Computed values

| formula | symmetry | case | functional | result | experiment |
|---|---|---|---|---|---|
| ordered Hf₁.₅Zr₀.₅SiN | Pm | - | GGA-PBEsol | electronic density of states near the Fermi level (within about 0.4 eV) 0.381 states/eV per atom | - |
| O₃SrTi | P4mm | - | GGA-PBE | electron effective mass 0.61 m0 | O3SrTi (Pm-3m): electron mass = 1.8 mₑ (roughly, a density-of-states mass, at light doping, below 9 K, from the electronic specific heat, on Nb-doped single crystals) |
| ordered In₀.₅Ga₀.₅S₀.₅Se₀.₅ | - | 2D slab, two layers, turned 180°, Se over Ga | PBEsol+D3 | binding energy per unit area between the two layers 0.311 J m-2 | - |
| Pt | Fm3̄m | - | MEAM (force field) | average volume per atom 15 Å^3/atom | volume = 15.09 Å³/atom (diffraction) |